First-principles data

Q: What does mBEEF give for Be1 Hg1 N4 Si2 in C222?
A: The mean atomic volume is 15.4 A^3/atom.

Task: estimate the SevenNet-0 (machine-learned potential) result for Ti3B2O in C2/c.
Answer: incompressibility 213 GPa

Q: What does GGA-PBEsol give for Al2 Pt1 Ti1 in P2<sub>1</sub>/m (remark: without LO-TO splitting)?
A: The highest phonon wavenumber at q = 0 (without LO–TO splitting) is 376 cm^-1.

Task: estimate the GGA-PBEsol result for K1 O1 in Cmce (uniaxially strained by -0.75% along [100]) (remark: doubtful).
Answer: hole effective mass (harmonic mean over directions) 3.742 m_e

Task: estimate the r²SCAN result for Ba1 La1 Pt1 in P4/nmm.
Answer: lowest zone-centre optic mode frequency (negative when imaginary) 20.23 cm^-1

Q: What does r²SCAN give for Ag2 Au3 Mg1 Sc1 in C2?
A: The mean atomic volume is 18.4 A^3/atom.

Task: estimate the MACE-MPA-0 (machine-learned potential) result for Mn2 Pd5 Si1 in Pbam (remark: not the ground state).
Answer: G<sub>VRH</sub> 57.08 GPa, Hill-averaged Young's modulus 152.7 GPa, Poisson's ratio (Voigt–Reuss–Hill average) 0.338, longitudinal sound speed in the polycrystalline material 4.971 km s⁻¹, shear sound speed (polycrystalline) 2.461 km s⁻¹ and Debye temperature from elastic constants 335.3 K

Task: estimate the DD-PBE0 result for C6H10Br2HgN2S4 in P-1 (at 3 GPa).
Answer: calculated direct band gap 4.719 eV

Task: estimate the r²SCAN result for Ce2 Cl5 O2 in Cmmm ((010)-plane biaxial strain: -2.25%).
Answer: electronic DOS in a window of about ±0.2 eV centered on the Fermi energy 0.659 states/eV per atom, strain-induced change in total energy 12.20 meV per atom and avg. in-plane stress (+ = tension) -3.549 GPa

Task: estimate the optB88-vdW result for La2 Pt4 Si3 Ta1 in P-4m2.
Answer: formation energy from the elements -0.97 eV per atom

In the lab, As1 Sb1 (R3m) shows a band gap of 0 eV (metallic, no gap).
Q: What does HSE06+D3(BJ) give for As1 Sb1 in Pmma (ordered, space group Pmma, 33% unlike pairs)?
A: The calculated electronic band gap is 0.00 eV.

Q: What does HSE give for Co1 Fe1 Si1 in Pnma ((010)-plane biaxial strain: +2.4%)?
A: The calculated electronic band gap is 0.00 eV.

Q: What does MACE-MPA-0 (machine-learned potential) give for Cr1 Mo1 N4 Ti2 in R3m?
A: The lowest zone-centre optic mode frequency (negative when imaginary) is 78.01 cm^-1.

Q: What does GGA-PBEsol give for Li1 Mg1 Pb1 Pt1 in F-43m?
A: The c<sub>44</sub> is 52.76 GPa, the Poisson's ratio (Voigt–Reuss–Hill average) is 0.332, the longitudinal sound speed in the polycrystalline material is 3.471 km s⁻¹, the shear sound speed (polycrystalline) is 1.742 km s⁻¹ and the Debye temperature from elastic constants is 223.2 K.

Task: estimate the r²SCAN result for Co1 Mn2 Ni1 in P-6m2 (with the lattice vectors of CoNiPt<sub>2</sub>).
Answer: average nearest-neighbour interatomic distance 2.613 Å and ⟨d⟩ from the Mn site to its 12 NNs 2.664 Å

Q: What does GGA-PBEsol give for Cr3 Sn1 in Pm-3n?
A: The formation energy from the elements is 0.22 eV per atom.